Q: What does PBE+D3(BJ) give for rhombohedral TaSeTe (R3m)?
A: The lattice parameter a is 3.523 Å, the c lattice constant is 19.53 Å, the mass per unit volume is 9.193 g/cc, the mean nearest-neighbour (NN) spacing is 2.658 Å and the average spacing between neighboring layers is 6.511 Å.

Task: estimate the GGA-PBEsol result for InTe (I4/mcm).
Answer: lattice parameter a 8.305 Å and c lattice constant 7.084 Å
In the lab, it shows a = 8.438, c = 7.141 Å (single crystal, 300 K, single-crystal X-ray diffraction).

Task: estimate the r²SCAN result for tetragonal ordered Si1.5Ge0.5C (I-4m2).
Answer: lattice parameter a 3.286 Å, c lattice constant 14.67 Å, mass per unit volume 3.793 g/cc, mean nearest-neighbour (NN) spacing 1.999 Å and shortest interatomic distance 1.940 Å

Q: What does GGA-PBE give for BaSrMg2 (Cm)?
A: The lattice parameter a is 13.39 Å, the b lattice parameter is 4.068 Å, the c lattice constant is 6.201 Å, the mass per unit volume is 2.912 g/cc, the mean nearest-neighbour (NN) spacing is 3.438 Å and the angle β between the conventional lattice vectors a and c is 112.5 degrees.

Q: What does GGA-PBE give for substitutional mercury on the gallium site (Hg_Ga) (site 3 of 5) in trigonal Ga5AlP4As2 (P3m1) (1 in 15)?
A: The lattice parameter a is 3.964 Å, the c lattice constant is 19.69 Å, the mean dopant–neighbour distance over the 4 closest atoms is 2.564 Å and the lattice volume change on a per-atom basis is 1.041 %.

Q: What does GGA-PBE give for NaFeAs (P4/nmm) (remark: doubtful)?
A: The lattice parameter a is 3.926 Å and the c lattice constant is 6.892 Å.
In experiments on it, a = 3.949, c = 7.04 Å (tetragonal, powder, diffraction).

Task: estimate the GGA-PBE result for monoclinic ordered Cd0.8Hg0.2Te (Cm).
Answer: lattice parameter a 8.118 Å, b lattice parameter 4.687 Å and c lattice constant 19.30 Å

Task: estimate the GGA-PBE result for P substituting for Se in Pd2Te2SeS (Pm) (1 in 4).
Answer: lattice parameter a 4.903 Å, b lattice parameter 3.900 Å, c lattice constant 6.762 Å, mean dopant–neighbour distance over the 3 closest atoms 2.525 Å and lattice volume change on a per-atom basis -1.484 %

Q: What does GGA-PBE give for substitutional lead on the indium site (Pb_In) (4-fold site) in triclinic InGaS3 (P1) (1 in 6)?
A: The lattice parameter a is 3.817 Å, the b lattice parameter is 7.467 Å, the c lattice constant is 8.244 Å, the mean dopant–neighbour distance over the 4 closest atoms is 2.663 Å and the lattice volume change on a per-atom basis is 1.292 %.

Task: estimate the GGA-PBEsol result for substitutional hafnium on the zirconium site (Hf_Zr) in hexagonal ZrTaAlC (P-6m2) (25% Hf).
Answer: lattice parameter a 3.153 Å, c lattice constant 14.21 Å, mean dopant–neighbour distance over the 3 closest atoms 2.233 Å and lattice volume change on a per-atom basis -0.567 %

Q: What does GGA-PBEsol give for substitutional rhenium on the tungsten site (Re_W) (site 1 of 2) in orthorhombic ordered W0.8Mo0.2Si2 (Fmmm) (1 in 12)?
A: The lattice parameter a is 4.524 Å, the b lattice parameter is 7.804 Å, the c lattice constant is 22.62 Å, the mean dopant–neighbour distance over the 10 closest atoms is 2.609 Å and the lattice volume change on a per-atom basis is -0.240 %.

Q: What does r²SCAN give for substitutional antimony on the germanium site (Sb_Ge) (site 2 of 2) in monoclinic GeSi6 (Cm) (1 in 6)?
A: The lattice parameter a is 6.730 Å, the b lattice parameter is 3.877 Å, the c lattice constant is 22.25 Å, the mean dopant–neighbour distance over the 4 closest atoms is 2.568 Å and the lattice volume change on a per-atom basis is 0.935 %.

Q: What does GGA-PBE give for substitutional germanium on the phosphorus site (Ge_P) in trigonal ordered InP0.5As0.5 (P3m1) (11.1% Ge)?
A: The lattice parameter a is 4.292 Å, the c lattice constant is 7.057 Å, the mean dopant–neighbour distance over the 4 closest atoms is 2.627 Å and the lattice volume change on a per-atom basis is 0.524 %.

Q: What does GGA-PBE give for orthorhombic HfTi2N3 (Immm)?
A: The lattice parameter a is 3.089 Å, the b lattice parameter is 4.361 Å and the c lattice constant is 9.264 Å.

Task: estimate the GGA-PBE result for trigonal ordered Sn0.25Ge0.75 (P3m1).
Answer: lattice parameter a 4.235 Å and c lattice constant 13.86 Å

Q: What does GGA-PBEsol give for orthorhombic TiNbO4 (Cmmm)?
A: The lattice parameter a is 6.619 Å, the b lattice parameter is 6.750 Å, the c lattice constant is 2.957 Å, the mass per unit volume is 5.148 g/cc, the mean nearest-neighbour (NN) spacing is 1.984 Å and the shortest interatomic distance is 1.972 Å.